Simulation summary

compound & space group & system & method & remark & result & experimental value \\
\hline
ThC (thorium monocarbide) & No. 12 & (11-1) surface & r2SCAN meta-GGA & - & surface energy 0.98 J/m² & - \\
CaHfO & No. 156 & - & r2SCAN meta-GGA & the magnetic order is undecided & largest atomic moment 0.07 μB; magnetisation 0.00 T; size of the spin polarisation at Fermi level 3 % & - \\
Ni2Pd2Cu & No. 139 & (107) surface & r2SCAN meta-GGA & - & work function 4.71 eV & - \\
Mg3SnP2Se2 & No. 62 & - & r2SCAN+rVV10 & - & net moment 0.00 μB per atom & - \\
GeSb2Se5 & No. 55 & - & r2SCAN+rVV10 & - & net moment 0.00 μB per atom & - \\
CuV2S4 & Fd-3m & (100) surface & r2SCAN+rVV10 & - & surface energy 0.65 J/m² & - \\
CrP2O7 & No. 4 & - & r2SCAN+U & - & largest atomic moment 1.77 μB; magnetisation 0.20 T & - \\
GaTaO2 & No. 25 & - & r2SCAN meta-GGA & - & net moment 0.00 μB per atom & - \\
Li2NiRh5B2 & No. 127 & (210) surface & r2SCAN meta-GGA & - & surface energy 1.80 J/m² & - \\
Mn2TeCl2 & No. 72 & - & r2SCAN+rVV10 & - & volume 27.8 Å³ per atom & - \\
Ti4Fe2Pd3Sn4 & P42/nmc & - & r2SCAN meta-GGA & the magnetic order is undecided & largest atomic moment 2.49 μB; magnetisation 0.00 T; size of the spin polarisation at Fermi level 0.00 %; lead of parallel spins over the best other order 0.0 meV per magnetic atom & - \\
CoTeO4 & P21/c & - & HSE06 hybrid DFT & - & computed least direct gap 1.78 eV & band gap = 2.42 eV (dirutile-type monoclinic, optical absorption spectroscopy) \\
Cu6In & P4/nmm & - & r2SCAN meta-GGA & - & net moment 0.00 μB per atom & - \\
Y2WN4 & I4/mmm & - & r2SCAN meta-GGA & - & energy of formation -1.30 eV per atom & - \\
Sr4CaO5 & No. 87 & - & r2SCAN meta-GGA & - & bulk modulus 97 GPa & - \\
AuGeNbO5 & No. 14 & - & r2SCAN+rVV10 & - & volume 13.2 Å³ per atom & - \\
Gd2SnO4 & No. 11 & - & r2SCAN+rVV10 & - & largest atomic moment 6.85 μB; magnetisation 0.00 T; lead of parallel spins over the best other order -4 meV per magnetic atom & - \\
NiTh4N4 & P4/nmm & (110) surface, no spin & r2SCAN meta-GGA & - & surface energy 1.27 J/m² & - \\
Rb6As2TeSe3S4 & No. 11 & - & HSE06 hybrid DFT & - & computed band gap 2.65 eV & - \\
beta-tin germanium & - & - & r2SCAN meta-GGA & - & density 6.46 g/cm³; cohesive energy 3.52 eV/atom; states at Fermi level 0.356 per eV per atom & Ge (diamond, Fd-3m): cohesive energy = 3.85 eV per atom (0 K); Ge (phase not stated): density = 5.331 g/cm³ (single crystal, 173 K) \\
ZrAsSe & Immm & - & r2SCAN+D4 & - & shear modulus 70 GPa; Young's modulus 170 GPa & - \\
SbAs & Pnma & - & r2SCAN meta-GGA & - & net moment 0.00 μB per atom & - \\
TiRuO4 & No. 109 & - & HSE06 hybrid DFT & - & mean altermagnetic splitting in HSE06 0.175 eV & - \\
ThTcSi & No. 129 & - & r2SCAN meta-GGA & - & energy of formation -0.66 eV per atom & - \\